First-principles data

TiIrO4 (titanium iridium oxide) (Cmmm, #65), (100) slab
functional: DFT-r2SCAN
adsorption energy of intact H2 (r²SCAN): -0.18 eV

Mg3CdIn8S16 (magnesium cadmium indium sulfide) (P2/m, #10)
functional: r²SCAN+rVV10
donor level depth EC − ED (hydrogenic model): 14.3 meV
effective Bohr radius of a hydrogenic donor: 39.0 Å
total (electronic + ionic) dielectric constant ε0 for screening of a point charge: 12.8

ThOF2 (P-3c1), face: (0 0 1)
functional: r²SCAN+rVV10
weighted surface energy of the Wulff shape: 1.13 J/m^2
surface area fraction of the dominant form on the equilibrium crystal shape: 37 %
ECS flatness: 1.28
elongation of the equilibrium crystal shape: 1
Wulff crystal sphericity: 0.93
formation energy E_f of 5 nm NPs: -4.288 eV per atom

MgS (magnesium sulfide) (F-43m, #216)
functional: DFT-r2SCAN
B0: 60 GPa
measured: MgS (Fm-3m): bulk modulus = 78.9 GPa (powder, high-pressure equation of state)